First-principles data

PBEsol predicts that VCuSSe (Pmm2, #25) has a unit-cell parameter a of 3.848 Å, a length of lattice vector b of 3.857 Å, a c of 5.240 Å, a volumetric mass density of 4.816 g cm⁻³ and an average nearest-neighbor distance of 2.287 Å.
r²SCAN predicts that SnTaPb2O6 (P4/mmm, #123) (at the lattice parameters of Ca2TaSnO6) has a N(E) within ~0.2 eV of E_F of 0.434 states/eV per atom.
r2SCAN+D3(BJ) gives SnAgNaBaSe4 (C2, #5) (P = 2 GPa) a static dielectric constant κ of 11.9.
LDA gives perovskite-type NbRbO3 (Amm2, #38) a volume of 12.9 Å³/atom. In the lab, it shows a volume of 13.63 Å³/atom (300 K, diffraction).
r²SCAN gives RuFe2Pd (P4/mmm) (at 8 GPa) (remark: doubtful) a net magnetic moment μ of 0.00 μB/atom.
LDA predicts that Ga2AgNi (Amm2, #38) has a calculated bandgap of 0.00 eV.
PBE predicts that GeTiO3 (P4mm, #99) has a frequency of the lowest Γ-point optical mode (negative values denote imaginary frequencies) of -94.27 cm⁻¹, a mean high-frequency relative permittivity of 5.803, a long-wavelength index of refraction (isotropic average) of 2.409 and a birefringence Δn (n_e − n_o) of -0.027.
PBEsol gives rhombohedral BiBaO3 a volume of 16.5 Å³/atom. When it is measured, the volume is 16.58 Å³/atom (diffraction).